Computed values

DFT-r2SCAN gives a (1 0 0) slab of CsNbBAsO6 [#33] an ionization energy of 5.29 eV.

r²SCAN+rVV10 predicts that Y2Mn3Te3O18 [#155] has an energy of formation of -2.00 eV/atom.

DFT-r2SCAN predicts that Zr6In2C [Fm-3m] has a bulk modulus of 112 GPa.

DFT-r2SCAN predicts that AgCu6O8 [#225] has a shear modulus of 29 GPa and a Young's modulus of 80 GPa.

DFT-r2SCAN gives Rb2Nb6P3S6 [#189] a bulk modulus of 82 GPa.

DFT-r2SCAN gives Ni5AlSiTe2 [#107] a net moment of 0.00 μB/atom.

DFT-r2SCAN gives a (1 0 1) slab of Ru3GaAs2 [#62] an adsorption energy of whole CH4 in r2SCAN of -0.31 eV.

the study of a defect (r²SCAN, against HSE06's band edges) gives an interstitial Na atom (Na_i) in hafnon (HfSiO4) a defect's formation energy in mid-gap, under the growth that favours it of 2.31 eV and a mid-gap cost of interstitial Na from its element of 1.47 eV.

DFT-r2SCAN predicts that a neutral missing Cu atom (v_Cu) in NaCuS2 [#12] (Cu-rich) has a defect formation energy of 0.73 eV.

DFT-r2SCAN gives Co3CuGe4 [Pm] a density of 8.26 g/cm³, an energy above competing phases of 46 meV/atom, a cohesive energy of 4.23 eV/atom and a states at Fermi level of 0.22 per eV per atom.

Experimentally, MnGe (cubic B20, P213) has a bulk modulus of 106 GPa (powder, neutron diffraction under pressure). DFT-r2SCAN predicts that MnGe [#194] has a bulk modulus of 93 GPa.

DFT-r2SCAN gives Sc2Zr3N5 [#139] a density of 6.11 g/cm³, an energy above competing phases of 14 meV/atom, a cohesive energy of 6.97 eV/atom and a states at Fermi level of 0.23 per eV per atom.

DFT-r2SCAN predicts that Ni12In2AlTe2 [#107] has a bulk modulus of 143 GPa.

DFT-r2SCAN gives Ta6B4C5 [C2/m] (no spin) an energy of formation of -0.57 eV/atom.

the study of a defect in HSE06 (with r²SCAN's lattice and size correction) predicts that an interstitial H atom (H_i) in ThTiO4 [#88] has an interstitial hydrogen's donor level below the conduction-band bottom, by HSE06 of 1.53 eV, a defect's acceptor level by HSE06, above the valence-band top of 4.36 eV, a defect's deepest level by HSE06, from the nearer band edge of 1.53 eV and a formation energy of interstitial H⁺ at the valence-band top, from H2 gas, by HSE06 of -2.16 eV.

DFT-r2SCAN gives a (0 1 0) slab of Pr2TiN3 [#15] a surface energy of 1.11 J/m2.

r²SCAN+rVV10 gives MgBe3Te2Se2 [Pmn21] a net moment of 0.00 μB/atom.

DFT-r2SCAN predicts that Hf9AlSi4 [#69] has an energy of formation of -0.71 eV/atom.

DFT-r2SCAN predicts that Sc2CoIn [Fm-3m] has a net moment of 0.00 μB/atom.

As measured, Ti3AlC2 (P63/mmc) has a shear modulus of 124 GPa (295 K, pulse-echo ultrasound) and a Young's modulus of 260 GPa (polycrystal, nanoindentation). DFT-r2SCAN predicts that Ti3AlC2 MAX phase has a shear modulus of 139 GPa and a Young's modulus of 326 GPa.

DFT-r2SCAN predicts that a (1 5 1) slab of Y2CdGa3Ge [#63] has a surface energy of 0.86 J/m2.

In the lab, MgTe (P63mc) shows a band gap of 3.49 eV (β, wurtzite, direct). DFT-HSE06 gives wurtzite MgTe a computed least direct gap of 3.37 eV.

DFT-r2SCAN predicts that In6Zr9N13 [#160] has an energy of formation of -1.32 eV/atom.

DFT-r2SCAN predicts that alpha-Mg2P2O7 has a shear modulus of 68 GPa and a Young's modulus of 171 GPa.

r²SCAN+rVV10 gives KMo2SbSe [#187] a shear modulus of 17 GPa and a Young's modulus of 43 GPa.

HSEsol predicts that Mg16Cd7SnSe8S16 [#6] has a computed band gap with spin-orbit coupling of 1.89 eV, a density of 3.47 g/cm³ and an energy above competing phases of 83 meV/atom.

BEEF-vdW predicts that Sc4Zr2Ti3Al19 [#123] (remark: the magnetic order is undecided) has a largest atomic moment of 0.25 μB, a magnetisation of 0.02 T, a size of the spin polarisation at Fermi level of 4 % and a lead of parallel spins over the best other order of 0.0 meV per magnetic atom.

DFT-HSE06 predicts that HgWO4 [C2/c] has a computed least direct gap of 4.01 eV.

r²SCAN+rVV10 predicts that a (1 0 0) slab of Mg29In2Te32 [#111] has a surface energy of 0.76 J/m2.

r²SCAN+U predicts that Ce7Ni2O16 [I4/mmm] has a density of 6.97 g/cm³ and an energy above competing phases of 94 meV/atom.

When Mg2Ge (Fm-3m) is measured, the formation enthalpy is -103 kJ/mol (least negative of the published measurements). DFT-r2SCAN gives antifluorite Mg2Ge an energy of formation of -0.35 eV/atom.

DFT-r2SCAN predicts that Na2Ti2Ge2O [#139] has a bulk modulus of 60 GPa.